At the DFT-PBEsol level, tetragonal WCo2Si3 (#115) (remark: without LO-TO splitting) shows a highest-frequency Γ mode without LO–TO splitting of 408 cm⁻¹.
At the DFT (r2SCAN) level, tetragonal IrCo3Fe2Ti6 (#107) ((110) in-plane biaxial strain of -4.5%) (remark: doubtful) shows a strain energy per atom of 56.10 meV per atom and an average in-plane normal stress (+ tensile, − compressive) of -14.76 GPa.
At the vdW-DF2 level, monoclinic Ru4Hf3N7 (#12) shows a DOS near E_F (about ±0.4 eV) of 0.581 states/eV per atom.
Experimentally, NiFe2Se4 (C2/m) has b = 3.54 Å (X-ray diffraction, on the paper's own axes). According to DFT (r2SCAN), NiFe2Se4 (C2/m) (-1.5% biaxial strain in the (001) plane) has a length of lattice vector a of 12.76 Å, a lattice parameter b of 3.453 Å and an ε_⊥ (normal to the (001) plane) of 0.574 %.
Experimentally, unstrained C12H12Br2Cl2CuN2 (P-1) has a volume of 12.40 Å³/atom (111 K, diffraction). According to HSE06+D3, triclinic C12H12Br2Cl2CuN2 (#2) ((001) in-plane biaxial strain of +1.5%) has an average volume per atom of 12.5 Å^3/atom.
According to N12, tetragonal CoRhCaP2 (#119) (remark: doubtful: it includes the strain energy of another functional's geometry) has an enthalpy of formation of -0.97 eV/atom.
According to DFT-PBEsol, orthorhombic Al4GaPAs4 (#44) (remark: doubtful) has a m_e* of 0.35 mₑ.
At the v2-sregTM level, tetragonal Al2PtRhFe2Ti2 (#115) (remark: doubtful) shows a DOS near E_F (about ±0.2 eV) of 0.367 states/eV per atom, a spin polarisation near the Fermi level of 99.19 % and a largest atomic spin magnetic moment of 0.902 Bohr magnetons.
At the MACE-MPA-0 (machine-learned potential) level, orthorhombic Al5NiWTa (#25) shows an average volume per atom of 14.6 Å^3/atom.
At the MS2 level, Ba2AuCuP2 (P-6m2) (at 6 GPa) shows a DOS near E_F (about ±0.2 eV) of 0.158 states/eV per atom.
At the HSE06+BSE level, rhombohedral SrPbSbBr (#160) shows a median of the energy distribution of optical transitions of 3.242 eV.
At the DFT-PBEsol level, KLuFeCl6 (P312) shows a largest atomic spin magnetic moment of 3.482 Bohr magnetons.